How well do first-principles methods describe C12H16Cl4N2O6Pt (P-1)?

Volume: calculated: r2SCAN+rVV10 10.79 Å³/atom; DFT-LDA 9.7 Å³/atom; HSE06+D3(BJ) 11.2 Å³/atom; rVV10 11.07 Å³/atom; PET-MAD-S 1.6+D3(BJ) (machine-learned potential) 10.99 Å³/atom; r2SCAN+D3(BJ) 10.92 Å³/atom | experiment: 11.36 Å³/atom (173 K, diffraction)